formula  space group  case  method  remark  result  experimental value
Be3PBi  Pmm2  -  PBEsol+D3  -  density of states within about 0.4 eV of the Fermi energy 0.143 states/eV per atom  -
TaFeP  Pnma  (001) surface, 10.3 Å film  GGA-PBEsol  doubtful  surface energy σ 3.33 J m⁻²  -
W3MoO12  P4  vanadium at the W position (site 1 of 3), substituted fraction x = 1/6  r²SCAN  -  largest local spin magnetic moment μ_spin 0.179 μ_B  -
(110)-oriented cubic gallium phosphide surface  -  film thickness 11.7 Å  MS2  -  conduction band minimum below the vacuum level 4.19 eV  electron affinity = 3.45 eV (single crystal, (110) face, cleaved surface, approximate preliminary value, photoemission)
(11-20)-oriented Zn2STe surface  R3m  film thickness 8.1 Å  GGA-PBEsol  -  ionization potential 5.48 eV  -
WSSe  P-3m1  two-dimensional structure, number of layers: 4  PBE+D3(BJ)  -  ionization potential 4.43 eV  -
ZnNi2O4  Fd-3m  -  r²SCAN  -  density of states within about 0.4 eV of the Fermi energy 0.451 states/eV per atom; spin polarization around the Fermi energy 99.98 %; largest local spin magnetic moment μ_spin 0.949 μ_B  -
Sn2SSe3  -  two-dimensional structure  GGA-PBE  doubtful  ionization potential 5.96 eV  -
(110)-oriented RhCuAl2 surface  P4/mmm  film thickness 8.4 Å  LDA  -  WF 4.77 eV  -
(100)-oriented hafnium titanate surface  P21  film thickness 4.9 Å  HSE  -  ionization potential 8.42 eV  -
KSb  P21/c  (010) surface, 10.6 Å film  HSE06@PBE  doubtful: the step to a band edge, which was taken from another method's bands, may not hold here  ionization potential 3.30 eV  -
RbLaS2  R-3m  neutral missing La atom, relative to the pure elements, supercell of 28 atoms  GGA-PBEsol  -  E_form 10.25 eV  -
half-Heusler yttrium platinum antimonide  -  -  SevenNet-l3i5 (machine-learned potential)  -  average volume per atom 24.2 Å3/atom  volume = 23.05 Å³/atom (diffraction)
Ti3AgS3  P63/mmc  (0001) surface, 11.2 Å film  GGA-PBEsol  -  WF 3.90 eV  -
(11-20)-oriented Y3In2N5 surface  R-3m  film thickness 3.4 Å  LDA  -  calculated minimum direct band gap 0.747 eV  -
(001)-oriented ReSTe surface  F-43m  film thickness 15.3 Å  BLYP  doubtful: it includes the strain energy of another functional's geometry  surface energy σ 0.26 J m⁻²  -
W2MoS3Se3  Cm  -  MACE-MPA-0+D3(BJ) (machine-learned potential)  -  formation energy from the elements -0.78 eV/atom  -
Na3PN2O6  Imm2  -  GGA-PBEsol  -  formation energy from the elements -1.21 eV/atom  -
palladium diselenide  Pa-3  Sb at the Se position, 6.25% Sb doping  rev-vdW-DF2  -  lattice parameter a 6.247 Å; average bond length at the dopant site (4 nearest neighbors) 2.651 Å; volume change per atom 0.998 %  -
PtPdSi2  P21/m  neutral Si interstitial, 32-site supercell  GGA-PBEsol  -  maximum displacement of a host atom from its unrelaxed position 0.472 Å  -
SnC3Si8  Cm  -  GGA-PBE  -  calculated density 3.057 g/cm³; average nearest-neighbour interatomic distance 2.058 Å; lattice parameter a 15.96 Å; b-axis lattice constant 3.049 Å; lattice constant c 11.21 Å; conventional-cell β 130.9 degrees  -
(11-20)-oriented TlAlSSe surface  R3m  film thickness 7.3 Å  GGA-PBE  doubtful: it includes the strain energy of another functional's geometry  surface energy σ -0.07 J m⁻²  -
Ti3Co3Ge2Si  P3  Ga at the Ge position (next to 6 Co and 3 Ti), substituted fraction x = 1/6  rSCAN  doubtful: it includes the strain energy of another functional's geometry  substitution energy E_sub 0.40 eV  -
theta-Al2O3  C2/m  (100) surface, 5.8 Å film  LDA  -  conduction band minimum below the vacuum level 3.37 eV  Al2O3 (phase not stated): electron affinity = 1.92 eV
In2GaAlP4  R3m  neutral Al antisite on the In site (site 2 of 2), 32-site supercell  HSE03  -  calculated largest energy gap near the Fermi level 1.617 eV; calculated occupied-unoccupied gap 1.617 eV  undoped Al0.25Ga0.25In0.5P (alloy, F-43m): band gap = 2.25 eV (disordered alloy, at direct-indirect crossover composition)
CdZn5Te6  P1  neutral missing Te atom (site 5 of 6), relative to the pure elements, supercell of 24 atoms  r2SCAN+SOC  doubtful: it includes the strain energy of another functional's geometry  E_form 2.98 eV  -
ZrTiS2Se2  P-3m1  neutral S antisite on the Se site, 24-site supercell  PBE+D3(BJ)  doubtful  density of states within about 0.4 eV of the Fermi energy 0.259 states/eV per atom  -
TiH2  -  (111) film, about 10 Å thick, with Cl for the outermost H  GGA-PBE  -  density of states within about 0.2 eV of the Fermi energy 0.504 states/eV per atom  -
nickel bromide  -  Te at the Br position in a sheet, substituted fraction x = 1/24  r²SCAN  -  cell spin magnetic moment 23 μ_B; largest local spin magnetic moment μ_spin 1.539 μ_B  -
Ge2Si3  Cm  -  revPBE  -  calculated largest energy gap near the Fermi level 0.660 eV; calculated occupied-unoccupied gap 0.660 eV  -
Ni3Al5  C2/m  neutral Al vacancy (next to 7 Al and 5 Ni), 32-atom cell  LDA  -  density of states within about 0.4 eV of the Fermi energy 0.425 states/eV per atom  -
CoNi3Si2  P21/m  -  GGA-PBEsol  -  formation energy from the elements -0.61 eV/atom  -